DFT results

| Crystal | Space group | Case | Method | Remark | Result | expt. |
|---|---|---|---|---|---|---|
| tetragonal GaIr2Fe4Ge | P-4m2, No. 115 | - | PBEsol+SOC | - | magnetic moment 1.2 μB/atom | - |
| Hf3SSeTe4 | P3m1 | at 2 GPa | rev-vdW-DF2 | - | density of states within about 0.2 eV of the Fermi level 0.271 states/eV per atom | - |
| cubic Mo3Ti | Fm-3m, No. 225 | +3% equibiaxial strain in (111) | HSE | - | calculated band gap 0.0 eV | - |
| tetragonal Al3FeMn2 | P4/mmm, No. 123 | under biaxial strain of +2% in the (001) plane, other dimensions fixed | GGA-PBEsol | - | mean distance to the nearest neighbour 2.518 Å; shortest distance from Al to its first shell of neighbours 2.464 Å; longest distance from Al to its first shell of neighbours 3.146 Å | - |
| trigonal Ga2In2N3As | P3m1, No. 156 | -0.8% [0001] uniaxial strain | r²SCAN | - | lattice constant a 3.576 Å; lattice constant c 11.61 Å; density 6.280 g/cm³; mean distance to the nearest neighbour 2.066 Å; shortest distance from N to its first shell of neighbours 1.931 Å; longest distance from N to its first shell of neighbours 2.177 Å | - |
| monoclinic C8H5NiS5 | P2_1, No. 4 | - | rVV10 | - | magnetic moment 0.1 μB/atom | - |
| cubic Fe2AlSi | Fm-3m, No. 225 | - | r²SCAN | - | formation energy -0.2 eV/atom | - |
| monoclinic Sb2Se3S | Cm, No. 8 | - | SevenNet-0+D3(BJ) (machine-learned potential) | - | volume 24 Å³/atom | - |
| trigonal BaGeV2O8 | P-3m1, No. 164 | - | GGA-PBEsol | - | elastic constant C33 101.3 GPa; elastic constant C44 29.95 GPa; Poisson's ratio (Hill average) 0.305; longitudinal speed of sound in a polycrystal 5.581 km/s; transverse speed of sound in a polycrystal 2.954 km/s; elastic Debye temperature 399.2 K | - |
| cubic Fe2Y | Fd-3m, No. 227 | - | GGA-PBEsol | - | density 7.386 g/cm³; mean distance to the nearest neighbour 2.662 Å; lattice constant a 7.119 Å; mean distance from the Fe site to its 6 nearest neighbours 2.517 Å | a = 7.363 Å |
| tetragonal AlFe7 | I4/mmm, No. 139 | +2.4% equibiaxial strain in (001) | GGA-PBEsol | - | volume 11 Å³/atom | - |
| RbFeCl3 | Pm-3m | -0.75% uniaxial strain along [001] | GGA-PBEsol | - | magnetic moment 0.0 μB/atom | - |
| Na2IrF6 | P-31m | at 10 GPa | DFT-LDA | doubtful: it relaxed to a cell whose proportions differ from the given one's by over 8% | density of states within about 0.2 eV of the Fermi level 0.783 states/eV per atom; spin polarisation near the Fermi level -84.56 %; largest spin moment on one atom 0.572 μB | - |
| monoclinic RuScCa2O6 | C2/m, No. 12 | - | r²SCAN | - | magnetic moment 0.3 μB/atom | - |
| hexagonal AuAlB4 | P6/mmm, No. 191 | lattice parameters set to MgAuB4 values | DFT-LDA | - | density of states within about 0.2 eV of the Fermi level 0.143 states/eV per atom | - |
| orthorhombic CuLuBaS3 | Cmcm, No. 63 | - | HSE | - | onset of strong absorption (10 per μm) 4.093 eV; reflectance at 589 nm 19.02 %; refractive index at 589 nm 2.547; extinction coefficient at 589 nm 0.000; refractive index at 193 nm 2.400; extinction coefficient at 193 nm 1.226 | - |
| 3R-MoS2 | R3m | +4.5% shear strain between [11-20] and [0001] | r2SCAN+D3(BJ) | doubtful | electron effective mass 0.67 m_e | MoS2 (P63/mmc): electron mass 0.85 m_e (approximate, electron-doped surface layer, density of order 1e13 cm-2, ARPES) |
| monoclinic BiAgCuF8 | Cm, No. 8 | -0.75% [100] uniaxial strain | r²SCAN | - | magnetic moment 0.1 μB/atom | - |
| trigonal MnScCsI6 | P312, No. 149 | -3% equibiaxial strain in (0001) | GGA-PBEsol | - | largest spin moment on one atom 4.294 μB; magnetocrystalline anisotropy (positive for an easy axis) -0.002 meV/atom; magnetocrystalline anisotropy per volume (positive for an easy axis) -0.008 MJ/m³; orbital moment of the most magnetic element 0.030 μB; energy relative to the unstrained cell 5.795 meV/atom; mean in-plane stress, positive in tension -0.706 GPa | - |
| trigonal PtBaTeS6 | P-31c, No. 163 | - | MS0 | - | energy relative to the P312 order 0.051 meV/atom | - |
| TiSn2NbSe8 | P3m1 | -3% biaxial strain in the (0001) plane | HSE06+D3(BJ) | - | volume 21 Å³/atom | - |
| orthorhombic SbNS2Cl6 | Immm, No. 71 | - | HSE06+D3 | - | calculated smallest direct gap 3.043 eV; hole mass (harmonic mean over directions) 1.598 m_e | - |
| Zr6N6TeS2 | P-31m | - | GGA-PBEsol | - | elastic constant C33 254.1 GPa; elastic constant C44 94.47 GPa; Poisson's ratio (Hill average) 0.285; longitudinal speed of sound in a polycrystal 6.630 km/s; transverse speed of sound in a polycrystal 3.636 km/s; elastic Debye temperature 489.2 K | - |
| PbGeP2 | I-42d | - | HSEsol | - | calculated band gap 0.2 eV | - |
| cubic niobium trialuminide | Pm-3m, No. 221 | - | PBEsol+SOC | - | calculated band gap 0.0 eV | NbAl3 (phase not stated): band gap 0 eV (metallic, no gap) |
| rhombohedral NiCoMn5 | R3m, No. 160 | +1% equibiaxial strain in (0001) | r2SCAN+rVV10 | - | volume 10 Å³/atom | - |
| rhombohedral bismuth(III) selenide | - | +1.5% [1-100] uniaxial strain | HSE06+D3 | - | calculated band gap 0.9 eV | unstrained Bi2Se3 (tetradymite, R-3m): band gap 0.27 eV (298 K) |
| triclinic AlInCu2S2TeSe | P1, No. 1 | - | GGA-PBEsol | - | volume 22 Å³/atom | - |
| tetragonal Pt7Ti | I4/mmm, No. 139 | under biaxial strain of +1% in the (001) plane, other dimensions fixed | GFN1-xTB (tight binding) | - | energy relative to the unstrained cell 4.331 meV/atom; mean in-plane stress, positive in tension 3.642 GPa | - |
| orthorhombic AuFr4Br3 | Cmmm, No. 65 | - | r²SCAN | - | hole mass (harmonic mean over directions) 1.710 m_e; median energy of the optical transitions 8.557 eV | - |
| tetragonal Hg3SeTe2 | I-4m2, No. 119 | - | MS2 | - | volume 33 Å³/atom | - |
| trigonal zinc sulphide | P3m1, No. 156 | -0.8% equibiaxial strain in (11-20) | r²SCAN | - | volume 19 Å³/atom | unstrained ZnS (10-layer polytype, P63mc): volume 19.76 Å³/atom (diffraction) |